First-principles data

At the PBE level, tetragonal Sr₃ZrTi₂O₉ [No. 123] shows a theoretical E_g (direct) of 2.111 eV. At the HSE06@PBE level, GeHfO4 [Cmmm] (-0.8% uniaxial strain along [001]) shows a theoretical E_g (direct) of 3.209 eV. According to PBE0, Bi2ScAlO6 [P4/mmm] has a theoretical E_g (direct) of 2.813 eV. According to RPBE, a nanosheet of Zr₄S₅Se₃ (+0.8% biaxial strain in its plane) has a theoretical E_g (direct) of 0.746 eV. According to r²SCAN+rVV10, tetragonal HfTiO₄ [No. 119] (-3% biaxial strain in the (100) plane) has a theoretical E_g (direct) of 2.881 eV. At the HSE06@PBE level, triclinic In₄SeS₃ [No. 1] (-1.5% biaxial strain in the (001) plane) shows a theoretical E_g (direct) of 2.202 eV. According to PBE, Ga5AlAs5P [P3m1] has a theoretical E_g (direct) of 0.474 eV. According to PBEsol, monoclinic Na₂H₂SbCl [No. 6] has a theoretical E_g (direct) of 0.762 eV. At the PBE level, a nanosheet of GeBi₂Te₄ shows a theoretical E_g (direct) of 0.625 eV. At the PW91 level, CuGaAsBr [I212121] (-2.25% uniaxial strain along [100], other dimensions held) shows a theoretical E_g (direct) of 0.302 eV. At the HSE06@PBE level, CdMg3S2Se2 [Cmm2] (-0.75% biaxial strain in the (001) plane) shows a theoretical E_g (direct) of 3.123 eV. At the HSE06 level, rhombohedral Li₂TaNbO₆ [No. 146] shows a theoretical E_g (direct) of 5.004 eV. At the HSE06@PBE level, monoclinic Sn₂Ge₂SSe₃ [No. 6] (+1.5% biaxial strain in the (001) plane) shows a theoretical E_g (direct) of 1.683 eV. As measured, InGaO3 (β-Ga2O3 type, C2/m) has a band gap of 3.3 eV (approximate). At the r2SCAN level, InGaO₃ II shows a theoretical E_g (direct) of 2.386 eV. According to HSE06, YScSi2O7 [C2] has a theoretical E_g (direct) of 6.827 eV. According to AM05, monoclinic Li₃Hg₂SbO₆ [No. 12] has a theoretical E_g (direct) of 1.025 eV. Experimentally, Al0.5In0.5N (alloy, wurtzite, P63mc) has an optical gap of 2.56 eV (film, sputtered on sapphire, degenerate n-type 10^20-10^21 cm-3, Burstein-Moss shifted). At the PBEsol level, hexagonal InAlN₂ [No. 187] (on the lattice of GaAlN2) (remark: doubtful) shows a theoretical E_g (direct) of 2.053 eV. According to HSE06+D3(BJ), monoclinic AgCu₅I₆ [No. 6] (+1.5% uniaxial strain along [010], other dimensions held) has a theoretical E_g (direct) of 2.474 eV. At the LDA level, orthorhombic SnGeS₂ [No. 31] (+3% shear strain between [001] and [010]) shows a theoretical E_g (direct) of 1.044 eV. At the r2SCAN level, monoclinic Sn₂PbSiO₈ [No. 3] shows a theoretical E_g (direct) of 1.514 eV. According to HSE03, monoclinic Lu₄AlNbO₁₀ [No. 9] (+1.5% biaxial strain in the (001) plane) has a theoretical E_g (direct) of 4.899 eV. In the lab, unstrained Si3N4 (P31c) shows an optical gap of 5.6 eV (powder, diffuse reflectance edge). At the HSE06@PBE level, α-Si₃N₄ [No. 159] (-2.4% biaxial strain in the (0001) plane) shows a theoretical E_g (direct) of 6.650 eV. At the GFN1-xTB (tight binding) level, orthorhombic SiGe [No. 44] shows a theoretical E_g (direct) of 0.720 eV. According to GLLB-SC, a nanosheet of GeBiSbS₄ has a theoretical E_g (direct) of 2.014 eV. At the HSE06@PBE level, PbBrI [R3m] (+2.4% biaxial strain in the (0001) plane) shows a theoretical E_g (direct) of 3.092 eV. According to LDA, trigonal Zr₅SSe₉ [No. 156] (on the lattice of Sn5SSe9) has a theoretical E_g (direct) of 0.602 eV. At the WC level, orthorhombic TaNbO₅ [No. 31] shows a theoretical E_g (direct) of 2.596 eV. Experimentally, unstrained ZnS (zinc blende, F-43m) has a band gap of 3.7 eV. According to PBE, zinc-blende ZnS [No. 216] (+1% biaxial strain in the (001) plane) has a theoretical E_g (direct) of 1.922 eV. At the GW (G0W0@PBE) level, rhombohedral ScGa₂AlO₆ [No. 146] (-3% biaxial strain in the (0001) plane) shows a theoretical E_g (direct) of 6.701 eV. At the HSEsol level, rhombohedral ScSbSe₂Te [No. 160] (+0.75% uniaxial strain along [1-100]) shows a theoretical E_g (direct) of 0.724 eV. According to PBE, SnSiO4 [Cmmm] (-1% uniaxial strain along [100]) has a theoretical E_g (direct) of 1.871 eV. Experiment gives unstrained SiO2 (P42/mnm) an optical gap of 8.75 eV (single crystal, 290 K, optical absorption threshold). At the GW (G0W0@PBE) level, rutile-type SiO₂ (+1.5% uniaxial strain along [110]) shows a theoretical E_g (direct) of 7.768 eV.